Computed values

Within DFT (LDA), HfSeTe (space group P3m1, no. 156) is found to have a volume of 25.3 Å³/atom.

Within DFT-PBEsol, BiLi3S3 (space group R3c, no. 161) is found to have a lattice constant a of 10.75 Å and a lattice constant c of 8.007 Å.

an Al2CuIr(110) slab (space group Cmme, no. 67) (t_film = 10.8 Å) was studied in rev-vdW-DF2, where its work function equals 4.96 eV.

MgLiNaC2O6 (space group R3, no. 146) was studied in DFT-PBE, where its mean electron effective mass equals 1.31 m_e.

Pb incorporated on the Ga sublattice in GaScY2N4 (space group R3m, no. 160) (substitution level 1/4) was studied in DFT-PBE (remark: doubtful: it includes the strain energy of another functional's geometry), where its substitution energy equals 2.65 eV.

An atomically thin sheet of V2PAsS6 (space group Cm, no. 8) (1-layer-thick film) was studied in DFT (LDA), where its density of states within about 0.2 eV of the Fermi level equals 0.547 states/eV per atom, its spin polarisation near the Fermi level equals 99.56 % and its largest spin moment on one atom equals 2.106 μB.

A neutral Ni-on-Te antisite defect (next to 3 Ni) in NiPtTe2 (space group R3m, no. 160) (supercell of 28 atoms) was studied in DFT-PBEsol, where its mean outward shift of the defect site's first shell of neighbours equals -0.376 Å and its largest shift of a host atom equals 0.514 Å.

Within DFT-PBE, Cu incorporated on the Cd sublattice in Hg2CdS3 (space group P3m1, no. 156) (substitution level 1/4) (remark: doubtful: the moment doesn't fit the electron count, so bands are partly filled on this k-mesh) is found to have a net spin moment of the cell of 0.649 μB and a largest spin moment on one atom of 0.184 μB.

Within PET-OMat-S (machine-learned potential), a MnP-type IrSi(001) slab (space group Pnma, no. 62) (t_film = 6.3 Å) is found to have a surface energy of 1.92 J/m2.

Within optB88-vdW, an atomically thin sheet of 24H-CdI2 (3-layer) is found to have a cleavage energy of 0.25 J/m2.

Within DFT-PBEsol, a neutral C monovacancy in Si2CGe (space group P3m1, no. 156) (supercell of 36 atoms) is found to have a mean outward shift of the defect site's first shell of neighbours of -0.243 Å and a largest shift of a host atom of 1.518 Å.

Within DFT-r2SCAN, Cu incorporated on the Pd sublattice in Ga2PdLi (space group Fm-3m, no. 225) (substitution level 1/8) (remark: doubtful: it includes the strain energy of another functional's geometry) is found to have a substitution energy of 1.33 eV.

Within LAK, Nb3Ta3CN2 (space group P3, no. 143) is found to have a density of states within about 0.4 eV of the Fermi level of 0.303 states/eV per atom.

Within DFT-PBEsol, InAu4Y (space group F-43m, no. 216) (remark: doubtful: it includes the strain energy of another functional's geometry) is found to have a formation energy of -0.47 eV/atom.

Within DFT-PBEsol, Sb2AsS2 (space group C2/m, no. 12) is found to have a volume of 23.2 Å³/atom. Measurements on it find a volume of 24.04 Å³/atom (diffraction).

Fe3Pt6NiAg2 (space group C2/m) was studied in WC, where its density of states within about 0.4 eV of the Fermi level equals 0.847 states/eV per atom, its spin polarisation near the Fermi level equals -53.62 % and its largest spin moment on one atom equals 3.299 μB.

The (001) surface of galena (PbS) (t_film = 8.8 Å) was studied in DFT-PBE, where its ionization energy equals 4.49 eV. Experiment gives PbS (Fm-3m) an ionisation energy of 5 eV (photoemission threshold).

Al3Ni2Pt (space group Cmmm, no. 65) was studied in DFT-PBEsol, where its formation energy equals -0.75 eV/atom.

The (101) surface of CuAl2-type Ta2Ni (space group I4/mcm) (9.6 Å film) was studied in DFT-PBE, where its surface energy equals 2.71 J/m2.

Within DFT (LDA), a neutral Si monovacancy (next to 2 Co, 2 Ni and 6 Si) in Ni3CoSi8 (space group Cmmm, no. 65) (relative to the pure elements, supercell of 24 atoms) (remark: doubtful: it includes the strain energy of another functional's geometry) is found to have a formation energy of 1.95 eV.

a D03 W3Ta(110) slab (t_film = 6.7 Å) was studied in DFT-PBEsol, where its work function equals 4.92 eV.

Within DFT-PBE, a Ge5Si2C(11-20) slab (space group P3m1, no. 156) (t_film = 5.7 Å) (remark: doubtful) is found to have a density of states within about 0.2 eV of the Fermi level of 0.176 states/eV per atom.

Within DFT-PBEsol, a SnSb2S2Te2(10-11) slab (space group R-3m, no. 166) (t_film = 3.5 Å) is found to have a work function of 4.61 eV.

An atomically thin sheet of ordered GeS0.5Se0.5 (space group Pmc21, no. 26) (1-layer-thick film) was studied in HSE06@PBE, where its ionization energy equals 4.91 eV. In experiments on GeS0.5Se0.5 (alloy, Pnma), the ionisation energy is 5.6 eV (XPS).